DFT results

tetragonal Ti4 Zn1 (I4/mmm, no. 139) by DFT-HSE06 -> density of states within about 0.4 eV of the Fermi level 0.780 states/eV per atom
Cu2HgSiSe2Te2 (Fmm2), Ga substituting for Hg, 1 in 4 by DFT-HSE06 (remark: doubtful: it includes the strain energy of another functional's geometry) -> substitution energy 0.37 eV
tetragonal Nb2 Sn1 (001) (I4/mmm, no. 139), slab thickness = 13.6 Å by DFT-PBEsol -> density of states within about 0.2 eV of the Fermi level 0.977 states/eV per atom
monoclinic La1 Ru1 Sn1 (C2/m, no. 12), neutral Vac_La defect, vs. pure elements, 36 atoms/cell by MACE-MPA-0 (machine-learned potential) -> formation energy 3.72 eV
trigonal Ba3 O9 Sr1 Ta2 (P-3m1, no. 164) by DFT-r2SCAN -> volume 15.6 Å³ per atom [measured: Ba3 O9 Sr1 Ta2 (P63/mmc): volume = 16.34 Å³/atom (diffraction)]
monoclinic Fe1 Si2 Zr2 (C2/m, no. 12) by SG4 -> density of states within about 0.2 eV of the Fermi level 0.558 states/eV per atom
hexagonal Ga1 Mg1 Sc1 (10-10) (P63/mmc, no. 194), slab thickness = 12.3 Å by HSE12s -> calculated band gap 0.00 eV
hexagonal ordered AlP0.5As0.5 (11-20) (P-6m2, no. 187), slab thickness = 10.9 Å by DFT-PBEsol -> calculated band gap 0.00 eV
monoclinic Cd8 S7 Se1 Te2 Zn2 (C2, no. 5) by Stillinger-Weber (force field) -> bulk modulus 61 GPa
trigonal Al1 O3 Sn1 (11-20) (P-31m, no. 162), slab thickness = 7.5 Å by DFT-HSE06 (remark: doubtful: a missing or small moment may come from starting with too little spin, or none) -> calculated band gap 0.00 eV
trigonal Cd1 Na2 S1 Te1 (11-20) (P3m1, no. 156), slab thickness = 6.8 Å by DFT (LDA) -> ionization potential 4.98 eV
Mg3NiO4 (Cmmm) by OFR2 -> volume 9.1 Å³ per atom
orthorhombic Ba2 Cd1 P2 (100) (Cmc21, no. 36), slab thickness = 6.7 Å by DFT-r2SCAN -> surface energy 0.86 J/m²
trigonal Pd2 Pt3 Zn4 (P-3m1, no. 164), neutral Vac_Zn defect (next to 3 Pd, 4 Pt and 1 Zn), 36-atom supercell by TM -> density of states within about 0.4 eV of the Fermi level 0.354 states/eV per atom
monoclinic Ru1 Ta1 Ti4 (C2/m, no. 12), Zr_Ti defect (next to 1 Ru), 1 in every 24 substituted by DFT-r2SCAN -> substitution energy 0.51 eV
Mn3NiSe6 (R-3) by MACE-MPA-0 (machine-learned potential) -> bulk modulus 44 GPa
orthorhombic Cd1 Cl2 (Fdd2, no. 43) by DFT-HSE06 (remark: doubtful: it relaxed to a cell whose proportions differ from the given one's by over 8%) -> mean electron effective mass 0.53 electron masses
monoclinic Ag6 As4 N1 O15 Sc2 (Cm, no. 8) by DFT-PBEsol (remark: doubtful: the moment doesn't fit the electron count, so bands are partly filled on this k-mesh) -> largest spin moment on one atom 0.225 μB
rhombohedral Bi1 O6 Pb2 Sc1 (R-3, no. 148) by DFT-PBEsol (remark: doubtful) -> hole mass (harmonic mean over directions) 1.452 m_e
Hf2PtNiGe2 (Cm) by DFT-HSE06 -> lattice constant a 7.310 Å, lattice constant b 4.222 Å, lattice constant c 7.311 Å, density 11.80 g/cm³, mean distance to the nearest neighbour 2.538 Å, mean distance from Ni to its 8 nearest neighbours 2.547 Å
tetragonal Al1 Ir2 Sb1 Ta2 (I-42d, no. 122) by DFT-HSE06 -> calculated smallest direct gap 1.245 eV, hole mass (harmonic mean over directions) 0.566 m_e
cubic Al2 C1 Ta3 (P4132, no. 213), Sn_Al defect, 1 in every 8 substituted by DFT-HSE06 (remark: doubtful: it includes the strain energy of another functional's geometry) -> substitution energy 1.39 eV
monoclinic Ga5 In1 S2 Te4 (Cm, no. 8), nanosheet, thickness 1 layer by HSE06+D3(BJ) (remark: doubtful) -> ionization potential 5.80 eV
KHS (Cmcm), (100) surface, 7.0 Å film by DFT-HSE06 -> surface energy 0.16 J/m²